We ran HSE06 hybrid DFT on NaSrIn3P4 (space group P-43m) (+2% biaxial strain in the (001) plane) and found that its calculated energy gap is 0.80 eV.
When half-Heusler titanium cobalt antimonide (uniaxial strain ∥ [110]: +2.4%) is calculated with DFT (PBEsol) (remark: without LO-TO splitting), the highest-frequency Γ mode without LO–TO splitting is 264 1/cm. As measured, unstrained TiCoSb (half-Heusler, F-43m) has a highest zone-centre phonon of 264 cm⁻¹ (300 K, Raman spectroscopy).
We ran r2SCAN meta-GGA on C1 Ge2 Si2 Sn1 (space group #119) (+1.6% isotropic strain within the (001) plane) and found that its atomic volume is 19.4 Å3/atom.
When Al2 Bi3 In2 P1 (space group #25) ([001]–[100] shear strain: +2.25%) is calculated with PET-MAD-S 1.6 (machine-learned potential), the E_strain is 1.354 meV/atom and the τ_shear is 0.635 GPa.